When AgBiCd$_2$Se$_4$ (P3m1) is calculated with a Pourbaix diagram (r2SCAN, with tabulated energies of ions and oxides), the maximum fraction of atoms other than O and H dissolved or released as gas at pH 7 between −0.7 and 0.7 V is 69 %, the V(O-containing solid products)/V(parent) at maximum ΔG$_{pbx}$ over −0.7 to 0.7 V, pH 7 is 0.0 and the max. ΔG$_{pbx}$ (pH 7, −0.7 to 0.7 V) is 0.49 eV per atom.